Simulation summary

Task: estimate the rVV10 result for MnNiGe (P6₃/mmc) (up-up-down-down magnetic structure).
Answer: calculated band-gap energy 0.0 eV

Task: estimate the LDA result for CdGeO3 (R-3c) (at 10 GPa).
Answer: directionally averaged hole effective mass (harmonic mean) 1.853 mₑ

Task: estimate the MACE-MPA-0 (machine-learned potential) result for Ni₂Se₃ (P2₁/m).
Answer: lowest zone-center optical phonon frequency (negative if imaginary) 61.15 1/cm

Task: estimate the rVV10 result for TiZrTaSe6 (P3m1).
Answer: E_form -1.0 eV per atom

Q: What does GGA-PBEsol give for MoMn₂Ga (Fm3̄m)?
A: The E_form is -0.1 eV per atom.

Task: estimate the LAK result for AlGeSb (P3̄m1).
Answer: electronic DOS in a window of about ±0.2 eV centered on the Fermi energy 0.055 states/eV per atom

Task: estimate the GGA-PBEsol result for K3BBi2 (C2/c).
Answer: CBM effective mass 0.40 mₑ

Q: What does LDA give for FeTi₂Si₂ (C2/m) ((001) in-plane biaxial strain of -2%)?
A: The volume per atom is 13 Å3/atom.

Q: What does HISS give for GeZr2C2Sn (I-4m2)?
A: The volume per atom is 19 Å3/atom.

Task: estimate the r²SCAN result for VRe (R3̄m).
Answer: volumetric mass density 13.81 g/cm³, mean distance to the closest neighbouring atom 2.604 Å, cell parameter a 2.859 Å, c lattice constant 12.08 Å and closest interatomic contact involving rhenium 2.604 Å

Task: estimate the SevenNet-0 (machine-learned potential) result for Ni₅Ag₂Sn (I4/mmm).
Answer: C44 59.55 GPa, ν_VRH 0.369, polycrystalline P-wave velocity 4.402 km s⁻¹, speed of sound (shear waves, polycrystal) 2.004 km s⁻¹ and Debye temperature from elastic constants 281.6 K

Q: What does HSE give for Sr₂PtGe (R3m)?
A: The E_form is -0.8 eV per atom.

Q: What does SevenNet-l3i5 (machine-learned potential) give for GdCuIn (P6̄2m)?
A: The C44 is 33.03 GPa, the ν_VRH is 0.381, the polycrystalline P-wave velocity is 3.337 km s⁻¹, the speed of sound (shear waves, polycrystal) is 1.462 km s⁻¹ and the Debye temperature from elastic constants is 176.1 K.

Q: What does r²SCAN give for Bi₃AlO (Pm3̄m)?
A: The electronic DOS in a window of about ±0.2 eV centered on the Fermi energy is 0.612 states/eV per atom.

Q: What does PBEsol+SOC give for BaCu3Si (P4/nmm)?
A: The calculated band-gap energy is 0.0 eV.

Task: estimate the GGA-PBEsol result for AlBAs₂ (R3m).
Answer: B_0 91 GPa

Task: estimate the PBEsol+DMFT result for MnTiCl₆ (R3̄) (under +1.12% shear between [112̄0] and [0001]).
Answer: calculated band-gap energy 2.5 eV

Task: estimate the GGA-PBEsol result for ferberite (FeWO₄) ((001) in-plane biaxial strain of +2.25%).
Answer: real part of the complex refractive index at 589 nm 3.036 and real part of the complex refractive index at 193 nm 1.695
As measured, unstrained FeWO4 (ferberite, P2/c) has a refractive index of 2.25 (at 589 nm, single value listed).

Task: estimate the r²SCAN result for Hf4NbCrN6 (Amm2) (remark: doubtful: two programs disagree under PBEsol).
Answer: volume per atom 11 Å3/atom

Task: estimate the vdW-DF3-opt1 result for TaNb₂Cu₂Al₇ (Cm).
Answer: volume per atom 15 Å3/atom

Task: estimate the HSE result for Ti₃Cr₃CN₅ (P3m1).
Answer: net magnetic moment μ 0.7 μB/atom

Q: What does HISS give for LiLa₂FeO₆ (R3̄) (remark: not the ground state)?
A: The directionally averaged hole effective mass (harmonic mean) is 1.445 mₑ and the largest atomic spin magnetic moment is 2.818 μB.

Task: estimate the GGA-PBEsol result for mixed-valence perovskite CsAuBr₃ (-2.4% (001) biaxial strain, out-of-plane dimension fixed).
Answer: elastic strain energy 7.507 meV per atom and half-trace of the in-plane stress tensor (compression negative) -1.619 GPa

Q: What does GGA-PBEsol give for Zr2Pt6B (Fm-3m)?
A: The volume per atom is 15 Å3/atom.

Q: What does MS2 give for NaCl-type HgSe (NaCl-type starting structure)?
A: The volume per atom is 23 Å3/atom.
In experiments on HgSe (F-43m), the volume is 28.15 Å³/atom (diffraction).

Task: estimate the r2SCAN+rVV10 result for TiMo₃Si₂C₆ (P3m1) (remark: doubtful: the average over energy may be far from the value at the Fermi level itself, and can even change the other way).
Answer: electronic DOS in a window of about ±0.4 eV centered on the Fermi energy 0.417 states/eV per atom

Q: What does MACE-MPA-0 (machine-learned potential) give for ScCo₅ (P6/mmm)?
A: The B_0 is 168 GPa.

Q: What does GGA-PBEsol give for TiCo₅ (F4̄3m) (lattice parameters set to HfCo₅ values) (remark: doubtful)?
A: The B_0 is 169 GPa.

Task: estimate the GGA-PBEsol result for TaAg₈ (I4/mmm) (+1.6% (001) biaxial strain, out-of-plane dimension fixed).
Answer: electronic DOS in a window of about ±0.2 eV centered on the Fermi energy 0.645 states/eV per atom, elastic strain energy 6.671 meV per atom and half-trace of the in-plane stress tensor (compression negative) 3.757 GPa

Q: What does r2SCAN+rVV10 give for CuZnO₂ (P3m1)?
A: The calculated band-gap energy is 0.0 eV.

Q: What does GGA-PBEsol give for CoV₂Si₂ (P4/mbm)?
A: The calculated band-gap energy is 0.0 eV.

Task: estimate the r2SCAN+rVV10 result for VTe₂ (P6₃mc) ((0001) in-plane biaxial strain of +2.25%).
Answer: net magnetic moment μ 0.4 μB/atom